Computed values

crystal	symmetry	functional	volume [Å³/atom]	measured
cubic Zr₂AgZn	#225	r²SCAN	19.5	-
tetragonal CdIn₂ZrS₆	#109	r²SCAN+rVV10	23.5	-
Ni5TlGa2	I4/mmm	r²SCAN	13.7	-
Zr3Ru4Bi	P4/mmm	r²SCAN+rVV10	17.7	-
monoclinic Ba₆PdTi₂₃O₅₄	#6	r²SCAN	12.5	-
tetragonal LaNi₂Si₂	#139	r²SCAN	16.2	-
monoclinic KBa₂CoN₃	#11	r²SCAN	22.0	-
tetragonal Nb₈AlSb₅	#97	r²SCAN	20.2	-
tetragonal NaMgSb	#129	r²SCAN+rVV10	27.0	volume = 27.57 Å³/atom (diffraction)
K8Sr8BiV7O32	P1	r²SCAN	15.8	-
monoclinic Ni₃CoTe₈	#12	r²SCAN	23.6	-
monoclinic Cu₂GaAlSe₂S₂	#5	r²SCAN+rVV10	19.8	-
triclinic Ni₃CrO₄(SeO₄)₂	#2	r²SCAN+rVV10	11.3	-
orthorhombic NiHfTiO₅	#62	r²SCAN+U	12.2	-
hexagonal Li₂MoN₂	#194	r²SCANh	8.6	-
Mg3NF3	Pm-3m	r²SCAN	10.6	volume = 10.71 Å³/atom (diffraction)
rhombohedral Li₂WO₄	#148	r²SCAN	13.5	volume = 13.61 Å³/atom (diffraction)
TlErZnS3	R-3m	r²SCAN+rVV10	23.3	-
tetragonal BaLa₅AlSnO₂	#123	r²SCAN+rVV10	26.3	-
orthorhombic ScMoAl	#62	r²SCAN	18.4	-
cubic Ti₈IrPt₇Ge₈	#216	r²SCAN	17.5	-
tetragonal Ba₃Sc₁₀Ru₈	#123	r²SCAN	25.8	-
orthorhombic Hf₃ZrNi₄	#44	r²SCAN	16.1	-
rhombohedral Pm₃₀MgN₃₀S	#148	r²SCAN	16.7	-